TiSSe (space group #156) (keeping the SnSSe lattice) was studied in HSE06, where its theoretical band gap equals 0.9 eV.
CuNa3O3 (space group #136) (+1.5% biaxial strain parallel to (110), zero out-of-plane strain) was studied in SevenNet-0 (machine-learned potential), where its energy relative to the unstrained cell equals 2.284 meV/atom and its mean in-plane stress, positive in tension equals 1.706 GPa.
AlInCu2O4 (space group #12) (-0.5% uniaxial deformation along [100]) was studied in PBEsol, where its theoretical band gap equals 1.0 eV.
Within CHGNet 0.3.0 (machine-learned potential), SnNi4Lu (space group #216) is found to have a volume of 14 Å³/atom. As measured, SnNi4Lu (F-43m) has a volume of 14.18 Å³/atom (diffraction).
NbRuBa2O6 (space group #123) (+1% uniaxial deformation along [110]) was studied in PBEsol, where its net moment equals 0.1 μB/atom.
Ru2WTiN2 (space group #99) was studied in PET-OMat-S (machine-learned potential) (remark: without LO-TO splitting), where its top optical phonon equals 636 cm-1.
AgCrTe2 (space group R3m) was studied in LDA, where its largest spin moment on one atom equals 3.433 μB.
PdCo (space group #123) (under biaxial strain of +1% in the (001) plane) was studied in MEAM (force field), where its energy relative to the unstrained cell equals 4.634 meV/atom and its mean in-plane stress, positive in tension equals 5.679 GPa.
Mg3HgS2Se2 (space group #35) was studied in PET-OMat-S (machine-learned potential), where its lowest optical phonon at the zone centre (negative if imaginary) equals 39.47 cm⁻¹.
TaTe4 (tantalum tetratelluride) (space group #124) was studied in PBE, where its bulk modulus equals 33 GPa.
Within PBE, MnSe (manganese selenide) (space group #36) (+2% uniaxial deformation along [010]) is found to have a largest spin moment on one atom of 4.473 μB.
Ni2Cu3Al5 (space group P4/mmm) was studied in SevenNet-l3i5 (machine-learned potential) (remark: doubtful: it relaxed to a cell whose proportions differ from the given one's by over 8%; without LO-TO splitting), where its top optical phonon equals 310 cm-1.
monoclinic zirconia (space group #14) was studied in HSE06@PBE, where its theoretical band gap equals 5.6 eV. As measured, it has a band gap of 5.5 eV.
Within HSE06, Sn2SSe (space group #31) is found to have a theoretical band gap of 1.0 eV.
NbLi6AsO8 (space group #3) (+3% uniaxial deformation along [010]) was studied in PBEsol (remark: doubtful), where its hole mass (harmonic mean over directions) equals 1.967 m_e.
Within AM05, ScAlO3 (scandium aluminate) (space group #161) is found to have a hole mass (harmonic mean over directions) of 1.072 m_e.